We ran PBEsol on Ti₂FeB₆ (space group R3̄m) and found that its density of states within about 0.2 eV of the Fermi level is 0.489 states/eV per atom, its spin polarisation near the Fermi level is 12.82 %, its shear modulus (Hill average) is 201.0 GPa, its Young's modulus (Hill average) is 476.3 GPa, its elastic constant C11 is 596.5 GPa and its elastic constant C12 is 118.9 GPa. When MgIn₅O₈ (space group F4̄3m) is calculated with MACE-MPA-0 (machine-learned potential), the volume is 13.9 Å³/atom. When GeSe (space group Cmc2₁) (in the SiSe lattice) is calculated with N12-SX, the calculated smallest direct gap is 1.453 eV. Experiment gives unstrained GeSe (Pnma) a smallest direct gap of 1.15 eV (single crystal, room-temperature absorption). When Ru₄Al₃Si (space group Pmmm) is calculated with r2SCAN, the formation energy is -0.75 eV/atom. When Rb3YCl6 (space group R-3) (on the lattice of Rb3LaCl6) is calculated with HISS (remark: without LO-TO splitting), the highest zone-center phonon is 253 cm-1. We ran LDA on ordered Sn₀.₅Si₀.₁₂₅Ge₀.₃₇₅ (space group R3m) (remark: without LO-TO splitting) and found that its highest zone-center phonon is 336 cm-1. We ran r2SCAN on ordered In₀.₆Al₀.₄P₀.₄As₀.₆ (space group Imm2) (shear strain of +3% between the [100] and [001] directions) (remark: without LO-TO splitting) and found that its highest zone-center phonon is 400 cm-1. When PtAg (space group Pm3̄m) is calculated with HSE06, the volume is 16.3 Å³/atom.